r²SCAN run on Ba2TeBr2 in Pnma finished: atomic volume = 40 A^3/atom
r2SCAN+rVV10 run on MnWO4(010) in P2/c finished: electron affinity (semilocal DFT) = 3.56 eV, depth of the valence band maximum below the vacuum level in semilocal DFT = 5.37 eV
HSE06 run on Ba6SnSbN2 in P-6m2 finished: calculated E_g = 0.0 eV
r²SCAN run on Li2C2O4 in P21/c finished: crystallographic density D_x = 2.20 g cm⁻³, formation energy with respect to competing phases = 59 meV atom⁻¹, atomization energy per atom = 5.43 eV atom⁻¹
r2SCAN+rVV10 run on Mg8Cd16Zn7MnSe32 in I-4 (remark: the magnetic order is undecided) finished: largest local moment = 4.28 Bohr magnetons, spontaneous magnetization = 0.03 T, energy of the lowest non-ferromagnetic order relative to the ferromagnetic state = 0.0 meV per magnetic atom
r²SCAN run on K4Au7Ge2 in R-3m finished: atomic volume = 26 A^3/atom [expt.: volume = 25.47 Å³/atom (diffraction)]
r²SCAN run on Tc2FeSi in Pmn21 finished: average energy of a set of vacancies = 1.59 eV
r²SCAN run on In5As3S3 in Pmm2 finished: crystallographic density D_x = 4.72 g cm⁻³, formation energy with respect to competing phases = 43 meV atom⁻¹, atomization energy per atom = 3.20 eV atom⁻¹
band alignment in G0W0 (on r2SCAN's bands) run on scheelite-type KTcO4(001) (remark: about 1.1 eV less on a face of like energy) finished: IP (G0W0) = 9.24 eV, G0W0 electron affinity = 3.02 eV, E(O2/H2O) − E_VBM (G0W0, pH 7) = 3.99 eV
r2SCAN+U, quasi-harmonic to first order run on BaLa8CoSi6O26 in P3 finished: orientation-averaged CLTE at 300 K calculated with r²SCAN+U = 9.0 ppm/K, mean linear thermal expansion coefficient from 300 to 1000 K calculated with r2SCAN+U = 10.0 ppm/K, Grüneisen γ (r²SCAN+U, 300 K) = 1.46, isochoric thermal pressure coefficient γ_V at 300 K from r2SCAN with a Hubbard U correction = 3.21 MPa/K
r²SCAN run on YCo3Si2(11-21) in P6/mmm, spin polarisation off finished: work function = 4.3 eV
r²SCAN run on Ti2AlSb3 in P-4m2, (111) surface finished: specific surface energy = 1.0 J/m²